Within HSE06, KNa2CuO2 [I4mm] is found to have a calculated E$_g$ of 3.28 eV.
Within r2SCAN, Li$_5$Sr [P6/mmm] is found to have a ρ of 1.23 g/cm3, an E$_{compound}$ − E$_{competing}$ phases of 11 meV atom⁻¹, an atomisation energy per atom of 1.61 eV atom⁻¹ and a density of states at the Fermi energy of 0.57 per eV per atom.
Within PBEsol, HfVP [I4/mmm] is found to have a ρ of 9.82 g/cm3 and a density of states at the Fermi energy of 0.63 per eV per atom.
Li$_5$GeSi [R3m] was studied in isotropic Eliashberg theory in PBEsol, where its isotropic Eliashberg T$_c$ equals 0.0 K.
RbIrAs [P4/nmm] was studied in r2SCAN, where its net magnetization equals 0.00 μ_B/atom.
KNaAl$_2$O(BO$_3$)$_2$ [C2] was studied in r2SCAN, where its ρ equals 2.43 g/cm3, its E$_{compound}$ − E$_{competing}$ phases equals 26 meV atom⁻¹ and its atomisation energy per atom equals 5.96 eV atom⁻¹.
chalcopyrite ZnSnAs$_2$ [I$\bar{4}$2d] was studied in r2SCAN with independent particles and r2SCAN's gap, at long wavelengths, where its Δn(ω→0) in the IPA equals 0.031 and its index of refraction n(λ → ∞) at the independent-particle level equals 3.79.
Within r2SCAN, NaTaMoO$_6$ [R3] is found to have a ρ of 5.77 g/cm3, an E$_{compound}$ − E$_{competing}$ phases of 58 meV atom⁻¹ and an atomisation energy per atom of 6.02 eV atom⁻¹.
BiCl$_3$ [Cmcm] was studied in r2SCAN+D4, where its minimum energy spacing between the highest and second-highest valence bands near the band edge equals 0.00 eV, its smallest principal effective mass of holes equals 1.42 m0, its m$_h$* along the heaviest direction equals 3.20 m0, its energy separation between the highest and second-highest valence bands at the VBM k-point equals 0.05 eV and its avg. intralayer hole eff. mass equals 1.67 m0.
a (102)-oriented ThPd$_2$Si$_2$ surface [I4/mmm] was studied in PBEsol, where its work function φ equals 3.79 eV.
LiAlSiS$_4$ [I$\bar{4}$] was studied in r2SCANh, where its atomic volume equals 21.2 Å³/atom.
NaCa$_4$LaN$_2$ [R$\bar{3}$m] was studied in r2SCAN+rVV10, where its net magnetization equals 0.00 μ_B/atom.
Na$_2$Be(N$_3$)N [Aea2] was studied in r2SCAN, where its static k value equals 7.7.
Within r2SCAN, CuAuBi$_2$ [P$\bar{3}$m1] is found to have a net magnetization of 0.00 μ_B/atom.
BaSrC4 [C2] was studied in r2SCAN, where its net magnetization equals 0.00 μ_B/atom.
Within r2SCAN+rVV10, MgGa2Te4 [I-4] is found to have an atomic volume of 31.9 Å³/atom.
BaSbO$_2$Cl [Cmcm] was studied in the Bethe-Salpeter equation (on r2SCAN's bands), where its S$_1$ exciton binding energy (BSE) equals 0.788 eV, its energy of the first non-dark singlet exciton relative to the lowest singlet equals 531 meV and its E(S$_1$) − E(T$_1$) equals 387.6 meV.
Within r2SCAN+rVV10, cubic perovskite RbCaBr$_3$ is found to have a formation energy of -2.18 eV atom⁻¹.
Y$_2$CBr$_2$ [P$\bar{3}$m1] was studied in r2SCAN+rVV10, where its ρ equals 4.90 g/cm3, its E$_{compound}$ − E$_{competing}$ phases equals -31 meV atom⁻¹ and its atomisation energy per atom equals 5.43 eV atom⁻¹.
Within r2SCAN, averaged at 300 K, LiSbS$_2$ [Fdd2] is found to have a ⟨m$_h$*⟩ of 0.18 m0.
Within rev-vdW-DF2, GaBr$_3$Cl$_6$ [R$\bar{3}$] is found to have an atomic volume of 27.8 Å³/atom.
Within r2SCAN, ScIr$_2$P$_2$ [P$\bar{3}$m1] is found to have an atomic volume of 16.0 Å³/atom.
SrNb$_2$O$_6$ [Pbcn] was studied in r2SCAN+rVV10, where its calculated E$_g$ equals 4.21 eV. In the lab, SrNb2O6 (P21/c) shows a band gap of 4.18 eV (powder, UV-vis diffuse reflectance absorption edge).
Within r2SCAN, Sr2MgH6 [P-3m1] is found to have a ρ of 3.15 g/cm3, an E$_{compound}$ − E$_{competing}$ phases of 5 meV atom⁻¹ and an atomisation energy per atom of 2.69 eV atom⁻¹.
ordered Sr$_{0.5}$Ca$_{3.5}$Pd [C2/m] was studied in r2SCAN, where its hyperbolic bandwidth equals 0.00 eV, its metric chroma (C*) equals 15, its L* colour parameter equals 86, its colour coordinate a* equals -1, its CIELAB yellow-blue coordinate b* equals 15 and its plasma energy (minimum over polarisation directions) equals 2.26 eV.
Within PBEsol, HfCo$_3$B$_2$ [P6/mmm] is found to have a shear modulus μ of 170 GPa and an E-modulus of 422 GPa.
SrMgHg2 [Fm-3m] was studied in r2SCAN, where its formation energy equals -0.42 eV atom⁻¹.
Within phonons alone in r2SCAN, at 300 K, LiOs$_2$Be$_7$Si$_2$ [R3m] is found to have an electron λ$_{mfp}$ (300 K, r2SCAN) of 3.9 nm.
Cs$_4$BeSb$_2$ [R$\bar{3}$m] was studied in r2SCAN+rVV10, where its calculated Kane energy E$_P$ of the lowest direct interband transition equals 0.00 eV and its calculated optical absorption edge minus bandgap equals 0.38 eV.
Within HSE06, Li4TiGeO6 [Cm] is found to have a calculated smallest valence-to-conduction band separation at the same k-point of 5.98 eV.
LaBi$_3$O$_4$S$_2$ [Amm2] was studied in PBEsol, where its atomic volume equals 17.7 Å³/atom.
SrP$_3$ [C2/m] was studied in r2SCAN+rVV10, where its atomic volume equals 21.9 Å³/atom.